Simulation summary

Within PBEsol, low quartz (silica) is found to have a volume per atom of 12.9 Å^3/atom. Measurements on it find a volume of 12.56 Å³/atom (diffraction).
ordered Cd₀.₇₅Hg₀.₂₅S (No. 156) was studied in r2SCAN, where its volume per atom equals 25.6 Å^3/atom.
YSc₂In₂N₅ (No. 160) (R3m ordered phase, 12% dissimilar pairs) was studied in PBEsol, where its volume per atom equals 12.4 Å^3/atom.
Within PET-OMat-S (machine-learned potential), WNb (Cmmm) is found to have a volume per atom of 17.1 Å^3/atom.
Within PBEsol, Sr₂Y₂CP₂ (No. 187) (uniaxial strain ∥ [11̄00]: +1.5%) is found to have a volume per atom of 26.3 Å^3/atom.
Within rVV10, Sn₄Ge₄Te₉S₃ (No. 1) (uniaxial strain ∥ [100]: -1.5%) is found to have a volume per atom of 32.2 Å^3/atom.
ordered Mg₀.₂₅Zn₀.₇₅Se (No. 156) (+4.5% isotropic strain within the (0001) plane) was studied in PBE, where its volume per atom equals 25.8 Å^3/atom.
Within rev-vdW-DF2, t-selenium is found to have a volume per atom of 25.9 Å^3/atom. In experiments on it, the volume is 27.10 Å³/atom (diffraction).
Within PBE, Li₂PdGa (No. 216) is found to have a volume per atom of 14.2 Å^3/atom.
Within MACE-MPA-0 (machine-learned potential), HfWO₄ (No. 65) (remark: doubtful: it relaxed to a cell whose proportions differ from the given one's by over 8%) is found to have a volume per atom of 12.7 Å^3/atom.
MgCaCl₂Br₂ (No. 8) was studied in PET-OMat-S+D3(BJ) (machine-learned potential), where its volume per atom equals 27.1 Å^3/atom.
Eu₁₀Ru₆Zn₃Al (No. 146) was studied in PBE+U, where its volume per atom equals 25.2 Å^3/atom.
Within r2SCAN, MgCdCa₈Se₁₀ (No. 156) is found to have a volume per atom of 30.9 Å^3/atom.
Within PBEsol, Ti2Ag (I4/mmm) is found to have a volume per atom of 16.5 Å^3/atom.
Within MACE-MPA-0 (machine-learned potential), Ta3VS10 (Pmm2) is found to have a volume per atom of 22.1 Å^3/atom.
AgIn (No. 187) (+4.5% isotropic strain within the (0001) plane) was studied in PBEsol, where its volume per atom equals 20.8 Å^3/atom.